According to PBEsol, hafnium ruthenium molybdenum nitride (HfRuMoN3) (I4mm) (under an applied pressure of 8 GPa) has a volume of 10 Å³ per atom.
According to PBE, Al2PSb (P4/mmm) has a volume of 20 Å³ per atom.
According to Stillinger-Weber (force field), Cd2Zn2S3Se (P3m1) (biaxially strained by +1.5% in the (0001) plane) has a volume of 23 Å³ per atom.
At the PBE level, SnSi5 (P3m1) (-0.5% biaxial strain in the (0001) plane) shows a volume of 23 Å³ per atom.
According to PET-OMat-S (machine-learned potential), NbMo2CrN4 (P2/m) (+1.5% uniaxial strain along [100]) has a volume of 10 Å³ per atom.
In the lab, unstrained ScAl3C3 (P63/mmc) shows a volume of 11.68 Å³/atom (diffraction). At the r²SCAN level, scandium aluminum carbide (ScAl3C3) (P63/mmc) (under uniaxial strain of +1% in the [0001] direction) shows a volume of 12 Å³ per atom.
According to r²SCAN, gallium aluminum oxide (Ga3AlO6) (R3) (biaxially strained by +0.8% in the (0001) plane) has a volume of 9 Å³ per atom.
According to PBEsol, scandium gallium nitride (ScGaN2) (P-3m1) has a volume of 10 Å³ per atom.
At the PBE+D3(BJ) level, MoSSe (P-6m2) (+1% biaxial strain in the (0001) plane) shows a volume of 19 Å³ per atom.
According to r²SCAN, hafnium tin oxide (HfSnO4) (Cmmm) (biaxially strained by +0.5% in the (001) plane) has a volume of 12 Å³ per atom.
According to MACE-MPA-0 (machine-learned potential), barium strontium hafnium oxide (BaSrHf2O6) (Amm2) has a volume of 15 Å³ per atom.
According to EAM (force field), W4Mo (C2/m) (+0.8% biaxial strain in the (100) plane) has a volume of 16 Å³ per atom.
Experiment gives Ni (Fm-3m) a volume of 10.94 Å³/atom (diffraction). According to revPBE, Ni (Im-3m) has a volume of 11 Å³ per atom.
At the LDA level, K5AuPBi (P63mc) shows a volume of 34 Å³ per atom.
At the PBE+U level, lithium nickel gallium oxide (Li2Ni3GaO6) (C2) shows a volume of 9 Å³ per atom.
According to MACE-MPA-0+D3(BJ) (machine-learned potential), cadmium tin oxide (CdSnO2) (Imma) has a volume of 17 Å³ per atom.
According to PBEsol, Cu3TaAs2I2 (Cmm2) (at 6 GPa) has a volume of 21 Å³ per atom.
At the PBEsol level, Ti4CN3 (C2/m) (under uniaxial strain of +1.6% in the [100] direction) shows a volume of 10 Å³ per atom.
At the r²SCAN level, Fe5Co4Pd (P4/mmm) shows a volume of 12 Å³ per atom.
At the vdW-DF2 level, silver nickel germanide (Ag2NiGe) (P3m1) (under an applied pressure of 5 GPa) shows a volume of 17 Å³ per atom.
According to PBEsol, Al2AsPO8 (I-4) (biaxially strained by +2.4% in the (001) plane) has a volume of 17 Å³ per atom.
At the PET-MAD-S 1.6 (machine-learned potential) level, WMoN2 (P63/mmc) shows a volume of 10 Å³ per atom.
According to PBE, Ge2SiN4 (Cc) has a volume of 11 Å³ per atom.
At the r2SCAN+D3(BJ) level, SnW2MoS8 (P3m1) (-1% uniaxial strain along [11-20]) shows a volume of 19 Å³ per atom.